Computed values

| Formula | Space group | Case | Theory | Remark | Result | experimental value |
|---|---|---|---|---|---|---|
| Cu2H2OS | Pm | - | PBE | doubtful | V/N 11.9 A^3/atom | - |
| LiNiHf2F11 | C2/m | - | PBE+U | - | net magnetization 0.13 μB/atom | - |
| ordered GaP0.5As0.5 | Pmn21 | - | GFN1-xTB (tight binding) | - | Debye temperature ΘD from the average sound velocity 316.2 K | - |
| ScY2AlN4 | P-42m | - | PBE | doubtful | ε(0) 12.9 | - |
| NbMoSe2Te2 | P3m1 | - | PBE+D3(BJ) | - | V/N 22.5 A^3/atom | - |
| WNb3 | P4/mmm | +1.6% biaxial strain in the (100) plane | PW91 | - | V/N 17.8 A^3/atom | - |
| MgZn3S4 | P3m1 | - | PBE | - | ΔHf -0.95 eV/atom | - |
| TiAgAl2 | P4/mmm | pressurized to 1.5 GPa | LDA | - | theoretical E_gap 0.00 eV | - |
| MgZn3O4 | Cm | - | rSCAN | doubtful: it includes the strain energy of another functional's geometry | ΔHf -2.00 eV/atom | - |
| dyscrasite (Ag3Sb) | Pmm2 | -0.8% [100] uniaxial strain | LDA | - | theoretical E_gap 0.00 eV | unstrained Ag3Sb (phase not stated): band gap = 0 eV (metallic, no gap) |
| Mg3H4O5 | P-3m1 | -2% [1-100] uniaxial strain | r²SCAN+D3(BJ) | - | unit-cell edge length a 3.022 angstrom; lattice parameter c 11.85 angstrom; mass density 2.745 g cm⁻³; average nearest-neighbor distance 1.326 angstrom; shortest Mg–X distance (X in the first shell) 2.039 angstrom; longest Mg bond length in the first coordination shell 2.144 angstrom | - |
| In5AlP2As4 | Cm | - | PBE | - | ⟨d⟩ from the Al site to its 4 NNs 2.501 angstrom | - |
| Co4NiRuCu2 | P2/m | - | PET-OMat-S (machine-learned potential) | - | bulk modulus K 177 GPa | - |
| Ti5CN4 | R-3m | -1% biaxial strain in the (0001) plane | PBEsol | - | V/N 9.3 A^3/atom | - |
| ZrSiO4 | F-43m | - | optB88-vdW | - | conduction-band effective mass 0.52 m0 | - |
| Zr3Tl | Pm-3n | - | PBEsol | without LO-TO splitting | ω_max(Γ) 245 1/cm | - |
| LiPdGa2 | P4/mmm | P4/mmm atomic arrangement with 33% mixed pairs | AM05 | - | N(E) within ~0.4 eV of EF 0.285 states/eV per atom | - |
| SrLaGaO4 | I4mm | (110) plane strained biaxially by -0.75% | vdW-DF-cx | doubtful | mh* (harmonic average over directions) 2.232 m0 | - |
| ZnHgSeTe | Pmm2 | (100) plane strained biaxially by -1% | Stillinger-Weber (force field) | - | strain energy per atom 1.318 meV per atom; average in-plane stress (tensile positive) -0.749 GPa | - |
| NiO | R-3m | - | MS2 | - | theoretical E_gap 2.26 eV | band gap = 3.86 eV (powder, diffuse reflectance) |
| WReSe4 | P-6m2 | - | PBEsol | - | N(E) within ~0.2 eV of EF 0.568 states/eV per atom; spin polarisation near the Fermi level 5.67 %; highest spin moment of any atom 0.176 μ_B | - |
| BiSbSeTe2 | Cm | - | PET-OMat-S+D3(BJ) (machine-learned potential) | - | total energy with respect to the C2/m configuration with 56% unlike-atom pairs 2.086 meV per atom | - |
| LaSc2BiO6 | R32 | - | SevenNet-0 (machine-learned potential) | - | min. optical phonon freq. at Γ (imag. as negative) -128.2 1/cm | - |
| gahnite (ZnAl2O4) | - | (001) plane strained biaxially by -2.4% | r2SCAN | - | strain energy per atom 10.79 meV per atom; average in-plane stress (tensile positive) -7.585 GPa | - |